How well do first-principles methods describe Rb2In2Sb3 (P21/c)?

Volume: expt.: 36.50 Å³/atom (293 K, diffraction) | calculated: r2SCAN+rVV10 36.6 Å³/atom